First-principles data

WSnS2Te2 in P-6m2
functional: rVV10
remark: without LO-TO splitting
top zone-centre optical mode: 320 cm⁻¹

H4NF-III
functional: HSE06
remark: without LO-TO splitting
top zone-centre optical mode: 3190 cm⁻¹
expt.: H4NF (P63mc): highest zone-centre phonon = 2876 cm⁻¹ (powder, Raman spectroscopy)

CoCN2 in P6_3/mmc, -2% biaxial strain in the (0001) plane
functional: r2SCAN
volume: 8.6 Å³ per atom

SrPbCu2As2 in P-3m1
functional: PBEsol
volume: 21.2 Å³ per atom

Cd2SnCs2Te4 in C2/m
functional: DSH
theoretical smallest direct gap: 2.212 eV

AlIn2P2As in I-4m2, -0.8% biaxial strain in the (001) plane
functional: r2SCAN
lowest optical phonon frequency at Γ (imaginary shown as negative): 58.61 cm⁻¹
average κ_L at 300 K: 22.60 W/m-K
in-plane (⊥ c) lattice thermal conductivity at 300 K: 25.81 W/m-K
average lattice thermal conductivity of the isotopically pure crystal at 300 K: 22.64 W/m-K

PbK2SeTe in P2_1/m
functional: r2SCAN+D3(BJ)
remark: doubtful: it includes the strain energy of another functional's geometry
formation energy: -0.99 eV per atom

GaNbTi2 in Fm-3m
functional: PET-OMat-S (machine-learned potential)
Hill-averaged shear modulus G_H: 41.02 GPa
isotropic Young's modulus in the Voigt–Reuss–Hill (VRH) scheme: 111.1 GPa
elastic tensor component C11: 154.8 GPa
elastic tensor component C12: 112.5 GPa
elastic tensor component C44: 63.83 GPa
Poisson's ratio ν_H in the Hill approximation: 0.354

Zn4MgSSe4 in I-4m2, +2% uniaxial strain along [001], other dimensions held
functional: LDA
theoretical smallest direct gap: 1.569 eV

Al4GaN2As3 in R3m, +1.5% biaxial strain in the (0001) plane, other dimensions held
functional: HSE06
electronic density of states near the Fermi level (within about 0.2 eV): 0.026 states/eV per atom
strain-induced change in total energy: 5.276 meV atom⁻¹
mean in-plane stress σ_∥ (positive = tensile): 3.128 GPa

AlCu4W in Cmmm
functional: optB88-vdW
formation energy: 0.12 eV per atom

Ba4Se2BrCl3 in Cm
functional: evGW0@r2SCAN
theoretical E_g: 5.16 eV